Simulation summary

Q: What does r2SCAN give for NiAs-type SbTi?
A: The flat-surface absorptance averaged over the solar spectrum is 52 %, the −Re(ε)/Im(ε) at a wavelength of 250 nm is 0.13, the reflectance R at λ = 250 nm is 46 %, the visible light transmittance of a film 10 nm thick is 24 %, the absolute reflectance anisotropy between polarizations at 250 nm is 11 points and the intermediate-to-maximum principal plasma frequency ratio is 0.48.

Q: What does r2SCAN give for F15Hg8O4Sb3 [P-1]?
A: The theoretical Kane energy at the minimum direct band gap is 0.41 eV.

Task: estimate the r2SCAN result for Be3SiZr2 [Pmmn].
Answer: volume 14.1 Å^3/atom

Task: estimate the r2SCAN result for LaNaO2 [I41/amd].
Answer: formation energy -2.89 eV atom⁻¹

Q: What does PBEsol give for PtAu [P63/mmc]?
A: The volume is 16.0 Å^3/atom.

Q: What does r2SCAN give for Ac2O3 [P-3m1]?
A: The conduction-band effective mass is 0.34 m₀.

Q: What does r2SCAN+rVV10 give for SbI3 [C2/m]?
A: The decomposition energy (negative if stable) is 21 meV/atom.

Q: What does r2SCAN give for Sr4Ti5P2O9 [P4/mmm]?
A: The volume is 13.7 Å^3/atom.

Q: What does PBEsol, at 300 K with vibrations give for WC-type MoP?
A: The vibrationally corrected PBEsol equilibrium volume at 300 K is 14.22 Å^3/atom.
In the lab, MoP (P-6m2) shows a volume of 14.35 Å³/atom (diffraction).

Q: What does r2SCAN give for Co4LaP9Si3 [R3]?
A: The theoretical energy band gap is 0.00 eV.

Task: estimate the r2SCAN+rVV10 result for Bi2HgO4 [C2/m].
Answer: volume 16.9 Å^3/atom

Task: estimate the r2SCAN result for Au3TlGe [Amm2].
Answer: magnetic moment 0.00 μ_B/atom